First-principles data

| Compound | Symmetry | System | experiment | Method | Cell volume per atom [Å³/atom] |
|---|---|---|---|---|---|
| tetrataenite (FeNi) | - | -1.6% uniaxial deformation along [001] | unstrained FeNi (P4/mmm): volume = 11.49 Å³/atom (diffraction) | EAM (force field) | 11.3 |
| ordered AlAs0.5Sb0.5 | No. 160 | biaxial ε∥ = -0.75%, (0001) plane | - | PBE+D3(BJ) | 25.7 |
| Fe2Ni3Pd2Ru | No. 25 | - | - | DFT-PBE | 12.8 |
| ThGa2 | I41/amd | +0.8% biaxial strain in the (001) plane | unstrained ThGa2 (I41/amd): volume = 21.95 Å³/atom (diffraction) | AM05 | 21.7 |
| FLi | No. 225 | 2.5 GPa | FLi (Fm-3m) at ambient pressure: volume = 8.17 Å³/atom (diffraction) | rSCAN | 7.6 |
| L21 Co2FeGe | - | - | - | DFT-r2SCAN | 11.6 |
| Si2VW | No. 47 | - | - | SCAN | 13.4 |
| T′-La2O4Pd | No. 139 | - | volume = 14.82 Å³/atom (diffraction) | PET-OMat-S (machine-learned potential) | 15.0 |
| Cu2LaSb4Y | No. 99 | biaxial ε∥ = +1.2%, (110) plane | - | DFT-PBEsol | 23.4 |
| HgZnS2 | Cm | - | - | MACE-MPA-0+D3(BJ) (machine-learned potential) | 22.5 |
| C2MoSi | No. 156 | biaxial ε∥ = +1.5%, (0001) plane | - | DFT-r2SCAN | 11.8 |
| GeTi | No. 216 | - | - | DFT-r2SCAN | 24.7 |